r2SCAN+D3(BJ) run on hexagonal TiMoS4 (space group P-6m2), +3% (0001) biaxial strain finished: volume per atom = 19 Å³/atom
PBEsol run on orthorhombic Ag3NbS2Te2 (space group Cmm2) finished: volume per atom = 26 Å³/atom
PBEsol run on calcite-type aluminium orthoborate finished: volume per atom = 8 Å³/atom; vs observed: volume 7.91 Å³/atom (diffraction)
MACE-MPA-0 (machine-learned potential) run on rhombohedral Co2Ni3Cu2 (space group R3m), -1% (0001) biaxial strain finished: volume per atom = 11 Å³/atom
PBE run on hexagonal ScHf3 (space group P6_3/mmc), [0001] axis strained uniaxially by +1.6% finished: volume per atom = 23 Å³/atom
Tersoff (force field) run on 8H-SiC (space group P63mc), -0.75% biaxial strain in the (0001) plane finished: volume per atom = 10 Å³/atom; vs observed: unstrained SiC (8-layer polytype, P63mc): volume 10.34 Å³/atom (diffraction)
r2SCAN run on orthorhombic KLaZr2O6 (space group Amm2) finished: volume per atom = 14 Å³/atom
PBE run on GaAl2PAs2 (space group P3m1), -1% uniaxial strain along [0001] finished: volume per atom = 23 Å³/atom
PET-MAD-S 1.6 (machine-learned potential) run on trigonal TaSi3C4 (space group P3m1), [11-20] axis strained uniaxially by +1.5% finished: volume per atom = 11 Å³/atom
PET-MAD-S 1.6 (machine-learned potential) run on monoclinic ZrWN (space group Cm) finished: volume per atom = 14 Å³/atom
r2SCAN run on tetragonal perovskite lead(II) titanate, 4 GPa finished: volume per atom = 12 Å³/atom; vs observed: PbTiO3 (P4mm) at ambient pressure: volume 12.62 Å³/atom (298 K, diffraction)
MEAM (force field) run on hexagonal CoAl3 (space group P-6m2) finished: volume per atom = 15 Å³/atom
MACE-MPA-0 (machine-learned potential) run on orthorhombic Sc3AlGaN5 (space group Imm2), +2.25% (010) biaxial strain finished: volume per atom = 11 Å³/atom
PET-MAD-S 1.6 (machine-learned potential) run on hexagonal Sc2LuAlO6 (space group P-6m2) finished: volume per atom = 12 Å³/atom
PBEsol run on In4P3Cl3 (space group Cm) finished: volume per atom = 26 Å³/atom
PET-OMAD-S+D3(BJ) (machine-learned potential) run on rhombohedral YSc2InN4 (space group R-3m), +2% (10-10) biaxial strain finished: volume per atom = 12 Å³/atom
PBEsol run on tetragonal RhPd (space group P4/mmm), [110] axis strained uniaxially by -3.6% finished: volume per atom = 14 Å³/atom
PBE+D3(BJ) run on monoclinic NaOH (space group P21/m), -2% uniaxial strain along [100] finished: volume per atom = 10 Å³/atom; vs observed: unstrained NaOH (P21/m): volume 10.98 Å³/atom (diffraction)
PET-OMat-S (machine-learned potential) run on hexagonal Hf6NiSb2 (space group P-62m), +0.5% (0001) biaxial strain finished: volume per atom = 21 Å³/atom
r2SCAN run on rhombohedral Ga2AlN3 (space group R3) finished: volume per atom = 11 Å³/atom
PET-MAD-S 1.6 (machine-learned potential) run on tetragonal Cs2SnCdCl6 (space group P4/mmm), 8 GPa finished: volume per atom = 26 Å³/atom
PBE run on CsCl-type MnHg (space group Pm-3m), +1.5% (111) biaxial strain finished: volume per atom = 19 Å³/atom; vs observed: unstrained MnHg (Pm-3m): volume 18.21 Å³/atom (diffraction)
PET-OMAD-S (machine-learned potential) run on AgNbO3 (space group Cmcm) finished: volume per atom = 12 Å³/atom; vs observed: AgNbO3 (Pbcm): volume 12.15 Å³/atom (292 K, diffraction)
PBE+D3(BJ) run on monoclinic PtSSe (space group Cm), chemically ordered, P3m1 finished: volume per atom = 18 Å³/atom
PET-MAD-S 1.6 (machine-learned potential) run on monoclinic Ga2Al2N3P (space group Pm) finished: volume per atom = 13 Å³/atom
MACE-MPA-0 (machine-learned potential) run on cubic bismuth iron oxide finished: volume per atom = 12 Å³/atom; vs observed: BiFeO3 (R3c): volume 12.40 Å³/atom (10 K, diffraction)
CHGNet 0.3.0 (machine-learned potential) run on NaBaTiBiO6 (space group F-43m), at 12 GPa finished: volume per atom = 13 Å³/atom
PBE run on hexagonal Ho10CoGa3 (space group P6_3/mmc) finished: volume per atom = 26 Å³/atom
PW91 run on monoclinic HfZrCuP (space group P2_1/m) finished: volume per atom = 17 Å³/atom
PBEsol run on orthorhombic BaPbTi2O6 (space group Amm2), 3 GPa finished: volume per atom = 12 Å³/atom
optB88-vdW run on CsSrCl3 (space group Cm), +1.5% uniaxial strain along [100] (remark: doubtful) finished: volume per atom = 36 Å³/atom
revPBE+D3(BJ) run on rhombohedral Cs4ZnPAs (space group R3m) finished: volume per atom = 46 Å³/atom